Hf2Ni12P7 in P-6 by r²SCAN -> E_f -0.74 eV per atom
Ga2VO4 in Imma by r²SCAN -> E_f -2.14 eV per atom
Cu2SnS3 in Cc by r²SCAN -> E_f -0.42 eV per atom [observed: formation enthalpy = -263.8 kJ/mol (powder, measured enthalpy of 2CuS + SnS reaction)]
Tl2SeO3 in C2/m by r²SCAN+rVV10 -> E_f -0.92 eV per atom
Zr0.5Hf0.5B2 in P6/mmm, randomly mixed alloy by r²SCAN -> E_f -1.06 eV per atom
TiTaO4 in Cmmm by r²SCAN -> E_f -3.12 eV per atom
Sr(H2SO4)(HSO4)2 in P-1 by r²SCAN+rVV10 -> E_f -1.61 eV per atom
SnH2F4 in Cc by r²SCAN+rVV10 -> E_f -1.97 eV per atom
argutite (GeO2) by r²SCAN -> E_f -1.82 eV per atom [observed: formation enthalpy = -580.1 kJ/mol (298.15 K)]
Ba4Mn3ScO12 in R-3m by r²SCAN -> E_f -2.77 eV per atom
CdS0.514Se0.486 in F-43m, randomly mixed alloy by r²SCAN+rVV10 -> E_f -0.75 eV per atom
La5ScZn4 in P4/mmm by r²SCAN -> E_f -0.24 eV per atom
WS1.25Se0.75 in P63/mmc, random alloy by r²SCAN+rVV10 -> E_f -0.80 eV per atom
zircon (ZrSiO4) by r²SCAN -> E_f -3.42 eV per atom [observed: formation enthalpy = -2033.4 kJ/mol (zircon)]
CaPd2As2 in I4/mmm by r²SCAN -> E_f -0.80 eV per atom
Nb1.5Cr1.5B4 in Immm, randomly mixed alloy by r²SCAN -> E_f -0.53 eV per atom
Ba2.7Sr0.3V2O8 in R-3m, randomly mixed alloy by r²SCAN -> E_f -3.14 eV per atom
Bi2NiO6 in P42/mnm by r²SCAN+U -> E_f -1.06 eV per atom
Hf3ZrN4 in P63/mmc by r²SCAN -> E_f -1.91 eV per atom
Al0.5In0.5N in P63mc, randomly mixed alloy by r²SCAN -> E_f -0.80 eV per atom
BaY2O4 in Fd-3m by r²SCAN -> E_f -3.56 eV per atom
LaRu2As2 in I4/mmm by r²SCAN -> E_f -0.86 eV per atom
Cu4NiGe2S7 in C2 by r²SCAN -> E_f -0.42 eV per atom
Zr5Pt0.75Ir2.25 in P63/mcm, randomly mixed alloy by r²SCAN -> E_f -0.84 eV per atom